| Compound | Symmetry | System | Theory | Volume [Å³ per atom] | measured |
|---|---|---|---|---|---|
| Pt-Cu-Ni-Al compound Pt3CuNiAl3 | I4mm, #107 | (100) in-plane biaxial strain of -1% | DFT (PBEsol) | 13.7 | - |
| LaSrAsSe | P2/m, #10 | - | DFT (PBEsol) | 29.3 | - |
| Mg-Zr-Pd compound MgZrPd2 | Cmmm, #65 | (100) in-plane biaxial strain of +3% | DFT (PBEsol) | 17.3 | - |
| neptunium | Pnma, #62 | - | r2SCAN meta-GGA | 18.2 | volume = 19.22 Å³/atom (diffraction) |
| Cd3HgSe4 | Amm2 | - | CHGNet 0.3.0 (machine-learned potential) | 30.1 | - |
| PbMgSeTe | Pmn21 | - | PET-OMat-S (machine-learned potential) | 31.9 | - |
| ScGa3Al3N7 (scandium gallium aluminum nitride) | Cm, #8 | ε_[010] = -1.5%, uniaxial | MACE-MPA-0 (machine-learned potential) | 11.5 | - |
| Mn2Na3AsO6 | C2/m, #12 | - | r2SCAN meta-GGA | 11.0 | - |
| Co-Ni-Al compound Co3NiAl2 | Cm, #8 | - | r2SCAN meta-GGA | 11.8 | - |
| TaNi7 | Fm-3m | - | MACE-MPA-0 (machine-learned potential) | 11.7 | - |
| Ni-Ag-Al compound NiAg6Al | P4/mmm, #123 | - | r2SCAN meta-GGA | 16.0 | - |
| ZrSeTe | I212121, #24 | - | HSE06 hybrid DFT | 38.8 | - |